Calculated properties

Calculations on an atomically thin sheet of WMoS2Se2 (in-plane strain: +2.25%, biaxial) with LDA yield a VBM depth below vacuum of 5.61 eV. With PBE+D3(BJ), we obtain for CuAu-ordered InGaSb2 in P-4m2 (remark: without LO-TO splitting) a maximum zone-center phonon frequency (no LO-TO splitting) of 201 cm^-1. With AM05, we obtain for TiNbN2 in P4/mmm (remark: doubtful: the k-mesh, or the interpolation on it, may be too coarse) a density of states N(E) averaged over approximately EF ± 0.2 eV of 0.461 states/eV per atom and a Fermi velocity averaged over the Fermi surface of 7.719 10⁵ m/s. Calculations on Se in P3121 with PET-OMat-S+D3(BJ) (machine-learned potential) yield a cell volume per atom of 25.3 A^3/atom. In experiments on it, the volume is 27.10 Å³/atom (diffraction). With GW (G0W0@PBEsol), we obtain for Sn3SiC4 in P-43m a calculated bandgap energy of 2.21 eV. With PBE, we obtain for fcc Ru a density of states N(E) averaged over approximately EF ± 0.2 eV of 1.114 states/eV per atom, a Fermi velocity averaged over the Fermi surface of 6.648 10⁵ m/s, a modulus of rigidity (Hill average) of 183.2 GPa, an isotropic Young's modulus in the Voigt–Reuss–Hill (VRH) scheme of 458.2 GPa, an elastic stiffness constant C11 of 468.2 GPa and an elastic stiffness constant C12 of 225.4 GPa. Experiment gives Ru (P63/mmc) a Young's modulus of 411.88 GPa. Experiment gives Ru (hcp, P63/mmc) a shear modulus of 173 GPa (298 K, annealed). With WC, we obtain for HfNb2N3 in I4/mmm a density of states N(E) averaged over approximately EF ± 0.2 eV of 0.366 states/eV per atom. With PBEsol, we obtain for 15R-ZnS a theoretical density of 4.205 g/cm3, an average nearest-neighbor distance of 2.320 Å, a lattice constant a of 3.787 Å, a lattice parameter c of 46.48 Å and a minimum Zn–neighbor distance d_min of 2.319 Å. Experimentally, it has a = 3.822, c = 46.79 Å (SiC-type polytype, c = 46.79 A). Experimentally, ZnS (hexagonal, P63mc) has a density of 4.09 g/cm³.